RhPdNi2Si2 (P4mm) was studied in DFT (PBEsol), where its mean atomic volume equals 12 Å³/atom.

InZrCu4 (F-43m, No. 216) was studied in mBEEF, where its mean atomic volume equals 14 Å³/atom.

Within PET-MAD-S 1.6 (machine-learned potential), Ga7PAs4Sb2 (R3m) is found to have a mean atomic volume of 24 Å³/atom.

ordered Sn0.125Ge0.25Si0.625 (Pmm2, No. 25) was studied in PET-OMAD-S (machine-learned potential), where its mean atomic volume equals 22 Å³/atom.

B5PAs2Sb2 (I-4m2, No. 119) was studied in PET-OMAD-S+D3(BJ) (machine-learned potential), where its mean atomic volume equals 14 Å³/atom.

double perovskite Sr2CrSbO6 (C2/m, No. 12) (moments aligned in the same direction) was studied in DFT (PBEsol), where its mean atomic volume equals 12 Å³/atom.

Within MACE-MPA-0 (machine-learned potential), NbCrB2 (Amm2, No. 38) is found to have a mean atomic volume of 10 Å³/atom.

MnRuSe2 (P-4m2) was studied in rev-vdW-DF2, where its mean atomic volume equals 20 Å³/atom.

KBaBi (P-62m) was studied in hybrid DFT (HSE06), where its mean atomic volume equals 43 Å³/atom.

AuTaCl6 (R-3) was studied in SevenNet-0 (machine-learned potential), where its mean atomic volume equals 27 Å³/atom.

Tl3BiTe4 (I4/mmm, No. 139) was studied in PET-MAD-S 1.6 (machine-learned potential), where its mean atomic volume equals 34 Å³/atom.

Experiment gives TiO (Fm-3m) a volume of 9.89 Å³/atom (diffraction). Within DFT-LDA, epsilon-TiO is found to have a mean atomic volume of 10 Å³/atom.

Within SevenNet-0 (machine-learned potential), NbW7 (P4/mmm, No. 123) (at p = 8 GPa) is found to have a mean atomic volume of 16 Å³/atom.

Within PET-OMat-S (machine-learned potential), Ga4N2PAs (P3m1, No. 156) (20% unlike-species pairs, P3m1 ordering) is found to have a mean atomic volume of 17 Å³/atom.

PdAl2 (Fm-3m, No. 225) was studied in hybrid DFT (HSE06), where its mean atomic volume equals 17 Å³/atom.

Within CHGNet 0.3.0 (machine-learned potential), WGeO4 (Pnna) is found to have a mean atomic volume of 14 Å³/atom.

PdCu4In (F-43m, No. 216) was studied in DFT (PBEsol), where its mean atomic volume equals 13 Å³/atom.

Hf2ZrTiO8 (Pm) (+1% uniaxial strain along [001]) was studied in DFT (PBEsol), where its mean atomic volume equals 20 Å³/atom.

When Ni (Fm-3m) is measured, the volume is 10.94 Å³/atom (293 K, diffraction). Ni (Fm-3m) was studied in OFR2, where its mean atomic volume equals 10 Å³/atom.

Mn2CoPb (F-43m, No. 216) was studied in rSCAN, where its mean atomic volume equals 16 Å³/atom.

NbSn2Se2Te4 (P3m1, No. 156) was studied in optPBE-vdW, where its mean atomic volume equals 29 Å³/atom.

LiOsCl6 (R-3m) (at 1 GPa) was studied in DFT (PBEsol), where its mean atomic volume equals 26 Å³/atom.

Experiment gives C30H10F6N2O4S2 (P21/c) at ambient pressure a volume of 11.15 Å³/atom (296 K, diffraction). C30H10F6N2O4S2 (P21/c, No. 14) (at p = 2 GPa) was studied in rVV10, where its mean atomic volume equals 10 Å³/atom.

As measured, Cs2IrF6 (P-3m1) has a volume of 18.78 Å³/atom (296 K, diffraction). Cs2IrF6 (P-3m1, No. 164) was studied in hybrid DFT (HSE06), where its mean atomic volume equals 20 Å³/atom.